Computed values

Q: What does PBEsol give for C1 N1 Ti4 V2 (P-3m1) (on the lattice of Ti4Al2CN)?
A: The density of electronic states g(E) within roughly 0.2 eV on either side of the Fermi level is 1.220 states/eV per atom.

Task: estimate the PBEsol result for Ni1 Ti2 (I4/mcm) (on the lattice of Zr2Ni).
Answer: density of electronic states g(E) within roughly 0.2 eV on either side of the Fermi level 2.088 states/eV per atom

Task: estimate the LDA result for diamond cubic Si.
Answer: incompressibility 97 GPa
As measured, it has a bulk modulus of 97.6 GPa.

Q: What does r2SCAN+rVV10 give for In1 S2 Sc1 Se1 (P2/m) (on the lattice of ScGaS2Se)?
A: The density of electronic states g(E) within roughly 0.2 eV on either side of the Fermi level is 0.049 states/eV per atom.

Task: estimate the MACE-MPA-0 (machine-learned potential) result for ordered Hf0.5Zr0.5N (P4/mmm) (+1.6% biaxial strain in the (001) plane).
Answer: volume per atom 12.2 Å³ per atom

Task: estimate the MACE-MPA-0 (machine-learned potential) result for ordered PbS0.6Te0.4 (R-3m) (+1.6% biaxial strain in the (0001) plane, other dimensions held).
Answer: elastic strain energy 4.508 meV per atom and direction-averaged in-plane stress σ_ip (positive for tension) 1.442 GPa

Q: What does GFN1-xTB (tight binding) give for S8 W3 Zr1 (Pmm2) (remark: doubtful: it relaxed to a cell whose proportions differ from the given one's by over 8%)?
A: The density of electronic states g(E) within roughly 0.4 eV on either side of the Fermi level is 0.279 states/eV per atom, the polycrystalline shear modulus in the Voigt-Reuss-Hill approximation is 27.44 GPa, the E_VRH is 71.25 GPa and the Poisson's ratio (Hill) is 0.298.

Q: What does rev-vdW-DF2 give for Br4 Ge1 (P-43m) (+1.5% biaxial strain in the (001) plane) (remark: doubtful)?
A: The m_e* is 0.51 m_0.

Task: estimate the HSE06 result for β-tridymite SiO2 (P63/mmc).
Answer: computed direct gap E_g,dir 7.093 eV
When SiO2 (P42/mnm) is measured, the optical gap is 8.75 eV (single crystal, 290 K, optical absorption threshold).

Task: estimate the rev-vdW-DF2 result for ordered WS0.25Se1.75 (P3m1).
Answer: m_e* 0.55 m_0

Task: estimate the r2SCAN result for Fe1 Mg1 Ni4 O8 (F-43m).
Answer: maximum site-projected spin moment 3.890 μ_B

Task: estimate the PBE result for D019 Fe3Sn (P63/mmc) (+0.5% biaxial strain in the (0001) plane).
Answer: net magnetization 1.74 Bohr magnetons per atom
As measured, unstrained Fe3Sn (P63/mmc) has a saturation moment per atom of 1.7 μB (single crystal, 2 K, SQUID magnetometry).